[AM05] ordered BeSe0.75S0.25 in Amm2: theoretical minimum direct band gap = 3.256 eV
[HSEsol] Ga2Se2Te in I41md, -1% uniaxial strain along [001]: theoretical minimum direct band gap = 2.671 eV, strain-induced change in total energy = 0.418 meV per atom, σ_uniaxial (tensile > 0) = -0.423 GPa
[HSE06] ZrO2 in P42/nmc, -2% uniaxial strain along [001]: theoretical minimum direct band gap = 5.644 eV [experiment: ZrO2 (tetragonal, P42/nmc): smallest direct gap = 5.87 eV (film, nanostructure, 5 nm layers in Al2O3 nanolaminate, Al2O3 absorption subtracted, optical transmission and reflection)]
[DD-r²SCANH] CsRb2Br3 in P-3m1, on the lattice of CsRb2Cl3: theoretical minimum direct band gap = 7.500 eV
[SCAN0] Ba2ScBiO6 in R-3 (remark: doubtful): theoretical minimum direct band gap = 4.892 eV
[optB86b-vdW+U] Fr5CuO2Te in P4/mmm, -3% biaxial strain in the (110) plane: theoretical minimum direct band gap = 0.473 eV
[HSE06] MoTe2 in P-6m2: theoretical minimum direct band gap = 1.495 eV [experiment: MoTe2 (P63/mmc): smallest direct gap = 1.03 eV (room-temperature photoluminescence)]
[HSE06] ordered Hg0.25Zn0.5Cd0.25S0.25Se0.75 in Cm, -0.75% biaxial strain in the (001) plane: theoretical minimum direct band gap = 1.304 eV, strain-induced change in total energy = 0.688 meV per atom, average in-plane stress (σ_xx + σ_yy)/2 (tensile > 0) = -0.589 GPa
[PBE0-1/3] Mg2ZnN2 in I4/mmm, +1% uniaxial strain along [100]: theoretical minimum direct band gap = 2.689 eV
[TASK] Pb3CdSe2Te2 in R3m, on the lattice of Hg3CdSe2Te2: theoretical minimum direct band gap = 0.931 eV
[HSE06] Ga2AlN3 in P3m1, at 10 GPa: theoretical minimum direct band gap = 3.983 eV [experiment: Ga2AlN3 (alloy, P63mc): band gap = 4.09 eV (film, photoluminescence peak)]
[evGW@r²SCAN] Ca4N2ClI in P-6m2, -3% uniaxial strain along [11-20], other dimensions held: theoretical minimum direct band gap = 4.227 eV